Calculated properties

When Cu5O8 (F-43m) is calculated with MVS (remark: doubtful), the density of states within about 0.4 eV of the Fermi energy is 0.510 states/eV per atom, the electron spin polarization in an energy window around EF is 80.39 % and the maximum site-projected spin moment is 0.705 μ_B.
We ran DFT (r2SCAN) on orthorhombic FeCo2B (Pnma) (-0.5% biaxial strain in the (100) plane) and found that its density of states within about 0.4 eV of the Fermi energy is 0.694 states/eV per atom, its electron spin polarization in an energy window around EF is -60.09 % and its maximum site-projected spin moment is 2.743 μ_B.
We ran DFT (LDA) on rhombohedral LaFeO3 (R-3c) (spins up-up-down-down) and found that its density of states within about 0.4 eV of the Fermi energy is 0.644 states/eV per atom, its maximum site-projected spin moment is 2.300 μ_B and its relative energy ΔE (FM start = 0) is 109.3 meV per Fe atom. In experiments on LaFeO3 (orthorhombic perovskite, Pnma), the ordered moment is 4.6 μB (for Fe).
We ran DFT (r2SCAN) on hexagonal Sc3SnO2 (P6_3/mmc) and found that its density of states within about 0.4 eV of the Fermi energy is 0.459 states/eV per atom.
When triclinic CrNi2S4 (P-1) (on the lattice of CrV2S4) is calculated with hybrid DFT (HSE06), the density of states within about 0.4 eV of the Fermi energy is 0.201 states/eV per atom, the electron spin polarization in an energy window around EF is 95.61 % and the maximum site-projected spin moment is 2.917 μ_B.
When AgAuCu3In (P-3m1) (P-3m1 order with 0% unlike pairs) is calculated with rev-vdW-DF2, the density of states within about 0.4 eV of the Fermi energy is 0.298 states/eV per atom.
When orthorhombic Ca2RuO4 (Cmce) (at 16 GPa) is calculated with DFT (PBEsol), the density of states within about 0.4 eV of the Fermi energy is 0.400 states/eV per atom, the electron spin polarization in an energy window around EF is -5.04 % and the maximum site-projected spin moment is 0.644 μ_B. When Ca2RuO4 (Pbca) is measured, the ordered moment is 1.3 μB (for Ru, by neutron diffraction, on a powder).
When orthorhombic ScTiNi (Pnma) is calculated with OFR2, the density of states within about 0.4 eV of the Fermi energy is 0.803 states/eV per atom.
When triclinic FeWO4 (P-1) is calculated with DFT (PBEsol) (remark: doubtful: it relaxed to a cell whose proportions differ from the given one's by over 8%), the density of states within about 0.4 eV of the Fermi energy is 0.485 states/eV per atom, the electron spin polarization in an energy window around EF is -99.67 % and the maximum site-projected spin moment is 3.542 μ_B. Measurements on FeWO4 (P2/c) find an ordered moment of 4.75 μB (for Fe, at 30 K, by neutron diffraction, on a powder).
We ran BEEF-vdW on Ga6IrTeSe (P-6) (remark: doubtful) and found that its density of states within about 0.4 eV of the Fermi energy is 0.329 states/eV per atom.
When PdCu (Pnma) is calculated with DFT (PBEsol) (remark: doubtful), the density of states within about 0.4 eV of the Fermi energy is 0.783 states/eV per atom.
We ran GAM on rhombohedral Nb7Co6 (R-3m) and found that its density of states within about 0.4 eV of the Fermi energy is 1.213 states/eV per atom.
We ran DFT (PBEsol) on AgAuCu4 (C2/m) (-1.5% uniaxial strain along [010]) and found that its density of states within about 0.4 eV of the Fermi energy is 0.282 states/eV per atom, its strain energy is 0.566 meV atom⁻¹ and its uniaxial stress (tension positive) is -0.838 GPa.
We ran vdW-DF3-opt2 on tetragonal IrRh2Pt12 (I4/m) and found that its density of states within about 0.4 eV of the Fermi energy is 1.548 states/eV per atom.
When orthorhombic In2AlAs3 (Cmcm) (on the lattice of In2AlSb3) is calculated with DFT (r2SCAN), the density of states within about 0.4 eV of the Fermi energy is 0.474 states/eV per atom.
We ran DFT (PBEsol) on cubic TaRuCoGa (P-43m) and found that its density of states within about 0.4 eV of the Fermi energy is 0.530 states/eV per atom, its electron spin polarization in an energy window around EF is 12.35 %, its maximum site-projected spin moment is 0.653 μ_B and its E − E(F-43m ordering) is -40.56 meV atom⁻¹.
We ran PBEsol+SOC on tetragonal URh2Si2 (I4/mmm) (+3.6% biaxial strain in the (110) plane, other dimensions held) and found that its density of states within about 0.4 eV of the Fermi energy is 1.400 states/eV per atom, its maximum site-projected spin moment is 1.529 μ_B and its max. abs. orbital moment on a single atom is 2.213 μ_B. In experiments on unstrained URh2Si2 (I4/mmm), the ordered moment is 1.96 μB (powder, for U, 4.2 K, neutron diffraction).
We ran r2SCAN+D3(BJ) on trigonal ordered Ti0.8Zr0.2Se2 (P-3m1) and found that its density of states within about 0.4 eV of the Fermi energy is 0.280 states/eV per atom.
When orthorhombic V2MoS8 (Cmm2) is calculated with DFT (r2SCAN), the density of states within about 0.4 eV of the Fermi energy is 0.325 states/eV per atom.
We ran optB86b-vdW on orthorhombic TaCu6Al5 (Cmmm) and found that its density of states within about 0.4 eV of the Fermi energy is 0.395 states/eV per atom.
We ran DFT (r2SCAN) on monoclinic Fe7Co2Al3 (Cm) and found that its density of states within about 0.4 eV of the Fermi energy is 0.669 states/eV per atom, its electron spin polarization in an energy window around EF is -48.06 % and its maximum site-projected spin moment is 2.627 μ_B.
When orthorhombic HfPtGe (Pnma) (on the lattice of WPtGe) is calculated with DFT (r2SCAN), the density of states within about 0.4 eV of the Fermi energy is 0.279 states/eV per atom, the polycrystalline shear modulus in the Voigt-Reuss-Hill approximation is 103.2 GPa, the modulus of elasticity (Hill average) is 276.2 GPa, the ν (Hill average) is 0.339, the polycrystalline longitudinal elastic wave velocity vl is 5.102 km s⁻¹ and the polycrystalline transverse sound velocity is 2.520 km s⁻¹.
When trigonal VPt3Se4Te4 (P3m1) (no spin) is calculated with HSE06+D3(BJ), the density of states within about 0.4 eV of the Fermi energy is 0.323 states/eV per atom.
When orthorhombic AgCu2PTe4 (Aem2) is calculated with DFT (r2SCAN), the density of states within about 0.4 eV of the Fermi energy is 0.459 states/eV per atom and the E − E(I-42m ordering) is 62.66 meV atom⁻¹.
We ran DFT (r2SCAN) on CrV2WN4 (P-6m2) (P-6m2 order with 9% unlike pairs) and found that its density of states within about 0.4 eV of the Fermi energy is 0.512 states/eV per atom and its configurational energy relative to the ordered P-6m2 structure containing 18% unlike pairs is 9.770 meV atom⁻¹.
When monoclinic HfTaW2O8 (C2/m) is calculated with MGGAC (remark: doubtful: the cells may be in different spin or electronic states, so their differences needn't come from the stated change), the density of states within about 0.4 eV of the Fermi energy is 0.545 states/eV per atom.
When monoclinic BaO6 (C2/c) (+2.4% shear strain between [001] and [010]) is calculated with DFT (r2SCAN), the density of states within about 0.4 eV of the Fermi energy is 0.618 states/eV per atom, the strain energy is 0.627 meV atom⁻¹ and the shear component of the stress tensor is 0.507 GPa.
When hexagonal CeFe2Al3 (P6/mmm) is calculated with TM (remark: doubtful), the density of states within about 0.4 eV of the Fermi energy is 1.345 states/eV per atom and the maximum site-projected spin moment is 1.935 μ_B.
We ran DFT (PBEsol) on orthorhombic Au6Ag5 (Immm) and found that its density of states within about 0.4 eV of the Fermi energy is 0.241 states/eV per atom.
We ran SCAN on orthorhombic Ta3WAl12 (Immm) and found that its density of states within about 0.4 eV of the Fermi energy is 0.256 states/eV per atom.
When orthorhombic Ti5Ru6 (Immm) (+2% biaxial strain in the (100) plane, other dimensions held) is calculated with DFT (PBEsol), the density of states within about 0.4 eV of the Fermi energy is 0.733 states/eV per atom, the strain energy is 15.22 meV atom⁻¹ and the mean in-plane normal stress in the tension-positive convention is 8.547 GPa.
We ran DFT (LDA) on SnTe2 (Pa-3) (remark: doubtful) and found that its density of states within about 0.4 eV of the Fermi energy is 0.544 states/eV per atom.